Calculated properties

Q: What does vdW-DF3-opt1 give for CCl4 (space group C2/c, no. 15) (at 8 GPa)?
A: The V/N is 17.3 Å³/atom.

Q: What does r²SCAN+D3(BJ) give for ordered Sc2Se0.25S1.25Te1.5 (space group Pm, no. 6)?
A: The V/N is 24.9 Å³/atom.

Q: What does PET-OMat-S (machine-learned potential) give for PuRu (space group Pm-3m, no. 221) (+1.6% uniaxial strain along [110])?
A: The V/N is 19.3 Å³/atom.
As measured, unstrained PuRu (Pm-3m) has a volume of 19.03 Å³/atom (diffraction).

Q: What does WC give for ordered LuW0.5Mo0.5 (space group P4mm, no. 99)?
A: The V/N is 20.8 Å³/atom.

Q: What does HISS give for PdCo3SiGe3 (space group Cm, no. 8)?
A: The V/N is 13.0 Å³/atom.

Q: What does DFT (LDA) give for Fe5Si (space group C2/m, no. 12) (spins ferromagnetic)?
A: The V/N is 10.4 Å³/atom.

Task: estimate the DFT (r2SCAN) result for Ga4Al2As3Bi3 (space group P3m1, no. 156).
Answer: V/N 27.2 Å³/atom

Q: What does PET-MAD-S 1.6 (machine-learned potential) give for low-temperature orthorhombic La2CuO4 (+3% uniaxial strain along [010])?
A: The V/N is 13.6 Å³/atom.
Measurements on unstrained La2CuO4 (Cmce) find a volume of 13.58 Å³/atom (diffraction).

Task: estimate the MACE-MPA-0 (machine-learned potential) result for Sr2PtNiO6 (space group R-3).
Answer: V/N 12.8 Å³/atom

Q: What does rev-vdW-DF2 give for AsCl5 (space group C2/m, no. 12)?
A: The V/N is 26.3 Å³/atom.

Task: estimate the DFT (r2SCAN) result for EuMg5 (space group F-43m, no. 216).
Answer: V/N 26.1 Å³/atom
Experiment gives EuMg5 (P63/mmc) a volume of 28.07 Å³/atom (diffraction).

Task: estimate the DFT (r2SCAN) result for Zr2Ti2MoC4 (space group Cm, no. 8) (-4.5% biaxial strain in the (001) plane).
Answer: V/N 11.7 Å³/atom

Task: estimate the DFT (r2SCAN) result for Ti2FeCu9 (space group P4/mmm) (remark: doubtful).
Answer: V/N 12.7 Å³/atom

Task: estimate the TM result for MnN (space group I4/mmm, no. 139) (-1% biaxial strain in the (001) plane).
Answer: V/N 8.7 Å³/atom

Q: What does DFT (r2SCAN) give for MgTiO3 perovskite (space group Pnma, no. 62)?
A: The V/N is 9.8 Å³/atom.
Experimentally, MgTiO3 (R-3) has a volume of 10.26 Å³/atom (diffraction).

Q: What does CHGNet 0.3.0 (machine-learned potential) give for CsScMnI6 (space group P312, no. 149)?
A: The V/N is 48.1 Å³/atom.